According to DFT (PBEsol), FeB-type TiSi(001) surface (7.5 Å film) has an electronic DOS in a window of about ±0.2 eV centered on the Fermi energy of 1.062 states/eV per atom.
According to DFT (PBEsol), a (11-20)-oriented film of BAlN2 (about 9 Å thick (on the ordered crystal's own axes), with Sb for the outermost Al) has an E_vac − E_VBM of 4.95 eV.
At the DFT (PBE) level, ZrHfGeSiO8 (space group Pmmm) shows an average distance between Hf and its 6 nearest neighbours of 2.070 Å.
Experimentally, WMoS4 (alloy, P63/mmc) has a band gap of 2.2 eV (1 layer, 300 K, scanning tunnelling spectroscopy). According to HSE06@PBE, a sheet of WMoS4 (space group Cm) (2 layers) has a computed VBM–CBM gap of 1.79 eV.
At the HSE06 hybrid DFT level, a 2D sheet of rhombohedral CrBr3 (2 layers) shows a magnetization M of 0.75 Bohr magnetons per atom.
At the PET-MAD-S 1.6 (machine-learned potential) level, the (11-20) surface of InGaSb2 (space group P3m1) (6.7 Å film) shows a γ_surf of 0.45 J m⁻².
At the DFT (PBEsol) level, CsCNO(100) surface (space group Pnma) (11.7 Å film) shows an E_vac − E_VBM of 5.83 eV.
At the DFT (PBE) level, Al8Sb3As3Bi2 (space group Fmm2) shows a direction-averaged hole mass m_h (harmonic mean) of 0.118 mₑ and an E_mix (ref. Al4Sb3Bi and Al4As3Bi, both P-4m2) of 16.27 meV per atom.
At the DFT (PBE) level, the (010) surface of SnSi3 (space group Fmm2) (9.6 Å film, hydrogen-capped) shows a computed smallest valence-to-conduction band gap at the same k-point of 1.019 eV.
As measured, bulk SrSnO3 (Pnma) has a band gap of 4.0 eV (approximate value). According to HSE06@PBE, orthorhombic SrSnO3(001) surface (space group Pnma) (5.8 Å film) has a computed VBM–CBM gap of 3.50 eV.
Measurements on CuInSe2 (chalcopyrite, I-42d) find an electron affinity of 4.58 eV (300 K). At the PBE+D3(BJ) level, the (110) surface of chalcopyrite CuInSe2 (space group I-42d) (10.2 Å film) shows an electron affinity (EA) of 4.40 eV.
At the DFT (PBE) level, Sb substituting for Si in SiGe (space group P-3m1) (1 in 18) shows a length of lattice vector a of 3.981 Å, a cell parameter along the c axis of 6.543 Å, an average distance from the impurity site to the 4 nearest atoms of 2.636 Å and a lattice volume change on a per-atom basis of 1.770 %.
Experimentally, NbAl3 (tI8 (Al3Ti type), I4/mmm) has a band gap of 0 eV (a metal, no gap). At the rVV10+SOC level, D022 NbAl3 (space group I4/mmm) shows a computed VBM–CBM gap of 0.00 eV.
At the PBE+D2 level, SnO (space group Pmmn) (under -1.6% of biaxial strain in the (100) plane) (remark: doubtful) shows an electronic DOS in a window of about ±0.4 eV centered on the Fermi energy of 0.045 states/eV per atom.
At the DFT (PBE) level, Mg3Zn2O5(100) surface (space group C2/m) (17.5 Å film) shows a γ_surf of 2.30 J m⁻².
According to DFT-LDA, a 2D sheet of WMoS3Se (space group Cm) (1 layer) (remark: doubtful) has an E_vac − E_VBM of 6.13 eV.